Simulation summary

With PBEsol, we obtain for PtAl3 (P-3m1) (remark: doubtful) a Drude plasma energy (along c) of 6.348 eV. Calculations on potassium tellurate (K2TeO4) (I4/mmm) with SCAN+rVV10 yield a mean electron effective mass of 0.65 electron masses. Calculations on CuSeO3 (P-1) with LDA+U (remark: not the ground state) yield a net magnetic moment of 0.2 μB per atom. As measured, CuSeO3 (Pnma) has a saturation moment per atom of 0.14 μB (powder, magnetometry). With PET-OMat-S (machine-learned potential), we obtain for ordered Mo1.5W0.5N (Pmm2) (+2% uniaxial strain along [001], other dimensions held) an energy relative to the unstrained cell of 7.016 meV/atom and a uniaxial stress, positive in tension of 8.913 GPa. With mBEEF, we obtain for ZnCaP (C2/m) a formation energy of -0.8 eV per atom. With PBEsol, we obtain for B3AlPSb3 (R3m) a computed band gap of 0.0 eV. With r2SCAN, we obtain for Sr2AsI (R-3m) a static dielectric constant of 11. Calculations on Sr5AsP7 (Cm) with PBEsol yield a transverse speed of sound in a polycrystal of 2.962 km/s and an elastic Debye temperature of 332.4 K. Calculations on Ga4NPSbAs (I-4) with HSE06 yield a computed smallest direct gap of 1.378 eV and a hole mass (harmonic mean over directions) of 0.296 m_e. With HSE06, we obtain for Al3In3P2Sb4 (P3m1) a lowest optical phonon at the zone centre (negative if imaginary) of 29.45 cm⁻¹. With HSE12s, we obtain for TiNbSb (P4/nmm) a volume of 19 Å³ per atom. Calculations on 3R-silver gallium oxide with PBEsol yield a lattice constant a of 2.987 Å, a lattice constant c of 18.55 Å, a density of 7.286 g/cm³, a mean distance to the nearest neighbour of 2.019 Å, a shortest distance from Ag to its first shell of neighbours of 2.084 Å and a longest distance from Ag to its first shell of neighbours of 2.084 Å. Experimentally, it has a = 2.989, c = 18.523 Å (3-layer polytype, powder XRD). Calculations on Mn3LiS4F2 (P-3m1) (-2% uniaxial strain along [11-20]) with r²SCAN+rVV10 yield a lowest optical phonon at the zone centre (negative if imaginary) of 29.70 cm⁻¹. With PBEsol+SOC, we obtain for FeCd2Ag (P4/mmm) (+1% biaxial strain in the (001) plane) a density of states within about 0.2 eV of the Fermi level of 0.592 states/eV per atom, a largest spin moment on one atom of 2.587 μB and a largest orbital moment on one atom, in size of 0.086 μB. With PET-OMat-S (machine-learned potential), we obtain for MnHf2 (I4/mmm) a volume of 18 Å³ per atom. With PBEsol, we obtain for β-tin (+1.5% uniaxial strain along [100], other dimensions held) a density of states within about 0.2 eV of the Fermi level of 0.477 states/eV per atom, a mean Fermi velocity of 12.70 10⁵ m/s, an energy relative to the unstrained cell of 1.469 meV/atom and a uniaxial stress, positive in tension of 1.160 GPa. With SevenNet-0 (machine-learned potential), we obtain for Sn2Cd2SSe3 (P3m1) (remark: without LO-TO splitting) a highest zone-center phonon frequency of 208 cm⁻¹. Calculations on Al2Mn (P6/mmm) with r2SCAN (remark: not the ground state) yield a net magnetic moment of 1.0 μB per atom. Calculations on wurtzite SiGe (P63mc) (-2.4% biaxial strain in the (0001) plane) with MS1 yield a volume of 20 Å³ per atom. With LDA, we obtain for lanthanum niobate (LaNbO4) (Cmc2_1) a computed smallest direct gap of 2.841 eV. In experiments on LaNbO4 (monoclinic fergusonite, C2/c), the band gap is 4.35 eV (powder, UV-vis diffuse reflectance). Calculations on copper(III) fluoride (CuF3) (C2/m) (-0.8% biaxial strain in the (001) plane) with PBEsol+DMFT yield a largest lasting moment of a d shell in the paramagnet of 1.794 μB and a largest instantaneous moment of a d shell of 1.842 μB. Calculations on ThSiSe (I4/mmm) (+1.5% shear strain between [110] and [001]) with HSE06 yield a density of states within about 0.2 eV of the Fermi level of 0.075 states/eV per atom, an energy relative to the unstrained cell of 1.032 meV/atom and a shear stress of 0.945 GPa. With BLYP, we obtain for scheelite yttrium niobate (+2.4% biaxial strain in the (001) plane) a computed smallest direct gap of 3.889 eV. Experimentally, unstrained YNbO4 (C2/c) has a band gap of 4.1 eV. With r2SCAN, we obtain for Al7N2P4As (R3m) a lowest optical phonon at the zone centre (negative if imaginary) of 53.68 cm⁻¹.